Computed values

Compound; Space group; System; Method; Remark; Result; measured
Si3Ge; P-4m2, no. 115; -; PW91; -; atomic volume 21 A^3/atom; -
Pd5CdAs; P4/mmm, no. 123; neutral Pd antisite on the As site, 28-atom host supercell, chemical potentials taken from the elemental phases; PET-MAD-S 1.6 (machine-learned potential); -; formation energy E_f 3.3 eV; -
Zn6S5Te; Cm, no. 8; Ga replacing Zn (site 5 of 6), substitution level 1/12; PBE; -; "a-axis length 20.63 angstrom; cell length b 3.964 angstrom; c lattice constant 6.847 angstrom; average nearest-neighbor distance at the 4-coordinate dopant site 2.535 angstrom; relative change in mean atomic volume 2.063 %"; -
Al5P4As; R3m, no. 160; Ge replacing Al (site 2 of 5), Ge doping level: 20%; PBE; -; "a-axis length 3.969 angstrom; c lattice constant 47.38 angstrom; average nearest-neighbor distance at the 4-coordinate dopant site 2.392 angstrom; relative change in mean atomic volume 0.815 %"; -
Ta2O5 (tantalum(V) oxide); Cmmm, no. 65; (110) slab, 7.3 Å thick layer; PBEsol; -; EA 4.0 eV; Ta2O5 (phase not stated): electron affinity = 3.2 eV
CoAuSi2; Pmn2_1, no. 31; Cu replacing Au, Cu doping level: 12.5%; PBEsol; -; "a-axis length 3.446 angstrom; cell length b 5.418 angstrom; c lattice constant 5.831 angstrom; average nearest-neighbor distance at the 10-coordinate dopant site 2.538 angstrom; relative change in mean atomic volume -1.490 %"; -
GaAlN2; P4/mmm; -; PBEsol; -; calculated band-gap energy 1.1 eV; -
WMoN2(100) slab; Imm2, no. 44; 7.1 Å thick layer; SevenNet-l3i5 (machine-learned potential); -; γ_surf 1.7 J/m²; -
ThPd4Al8; C2/m, no. 12; neutral Th antisite on the Pd site, calculated in a cell of 26 atoms; r2SCAN; -; density of states within about 0.4 eV of the Fermi energy 0.352 states/eV per atom; -
3R-MoTe2; R3m; sheet, 3 layers; LDA; doubtful; EA 4.1 eV; MoTe2 (P63/mmc): electron affinity = 4.14 eV (film, 5.6 nm, UPS valence edge combined with the Tauc gap)
TaSi3C2Ge2; Pm, no. 6; -; PBE; -; "a-axis length 5.128 angstrom; cell length b 2.994 angstrom; c lattice constant 7.624 angstrom"; -
Pb2SSe(11-20) slab; R-3m, no. 166; 8.5 Å thick layer; PBE; doubtful: it includes the strain energy of another functional's geometry; γ_surf 0.2 J/m²; -
cubic SrTiO3; Pm-3m; -; r2SCAN; -; "calculated widest gap in the density of states around EF 2.257 eV; calculated gap between the highest occupied and lowest unoccupied levels 2.257 eV"; band gap = 3.2 eV (bulk)
FeCoB2(010) slab; Amm2, no. 38; 8.6 Å thick layer; PBE; -; γ_surf 3.2 J/m²; -
PdCuSn2; R3, no. 146; -; PBEsol; -; density of states within about 0.4 eV of the Fermi energy 0.390 states/eV per atom; -
GdH3O3; P63/m; (0001) surface, 7.2 Å film; PBE; -; valence band maximum below the vacuum level 5.3 eV; -